First-principles data

GGA-PBEsol predicts that a two-dimensional crystal of InSb3Se3Te3 (fixed BiSb3Se3Te3 cell) has a calculated smallest valence-to-conduction band gap at the same k-point of 0.806 eV.
r²SCAN gives Hf6FeGa2 [P-62m, no. 189] a density of states within about 0.2 eV of the Fermi energy of 0.964 states/eV per atom.
HSE06+D3(BJ) gives theta-Al2O3 (shear strain of +2.25% between the [001] and [010] directions) a calculated smallest valence-to-conduction band gap at the same k-point of 6.564 eV. Experiment gives unstrained Al2O3 (R-3c) a band gap of 9.0 eV.
PET-OMAD-S (machine-learned potential) predicts that NaPbI3 [Pm-3m] has an E_form of -0.81 eV per atom.
r²SCAN gives W2CuAl5 [P4/mmm] (-0.8% uniaxial strain along [100]) an average volume per atom of 14.4 Å^3/atom.
GGA-PBEsol predicts that a two-dimensional crystal of Ge2SSe (+2% in-plane biaxial strain) (remark: doubtful) has an effective mass of electrons of 0.22 mₑ.
GGA-PBEsol predicts that Mg2Cd4ZnSe7 [R3m] has an average volume per atom of 26.8 Å^3/atom.
GGA-PBEsol gives rock salt SnTe (fixed PbTe cell) a nearest-neighbor distance averaged over all atoms of 3.221 angstrom and an average distance from the Sn site to its 6 nearest neighbors of 3.221 angstrom.
GGA-PBEsol gives berlinite (AlPO4) [P3121] (on the lattice of GaPO4) (remark: without LO-TO splitting) an ω_max(Γ) of 1201 1/cm.
GGA-PBE predicts that BaSrGe2O6 [P4/mmm, no. 123] has an elastic stiffness c33 of 236.3 GPa, an elastic stiffness c44 of 132.5 GPa, a Poisson's ratio νH in the Hill approximation of 0.189, a vL (polycrystal) of 6.640 km/s, a polycrystalline transverse sound velocity of 4.113 km/s and a ΘD (elastic) of 584.5 K.
PBE+D3(BJ) gives tetradymite-type Sb2SeTe2 [R-3m] a lowest zone-center optical phonon frequency (negative if imaginary) of 49.54 1/cm.
SevenNet-l3i5 (machine-learned potential) predicts that Co2CS [Pmn21, no. 31] ((010) biaxial strain, ε = -1.5%) (remark: doubtful: it relaxed to a cell whose proportions differ from the given one's by over 8%) has an average volume per atom of 10.9 Å^3/atom.
r²SCAN predicts that Sn3SiGe2N6 [C2/m] has a density of states within about 0.4 eV of the Fermi energy of 0.104 states/eV per atom.
SevenNet-0 (machine-learned potential) gives LaHgGa [P-6m2] (remark: without LO-TO splitting) an ω_max(Γ) of 137 1/cm.
LAK gives wolframite InTaO4 [P2/c] a calculated smallest valence-to-conduction band gap at the same k-point of 4.670 eV.
PBE0 gives In2Al3As4Sb [R3m, no. 160] a calculated smallest valence-to-conduction band gap at the same k-point of 1.841 eV.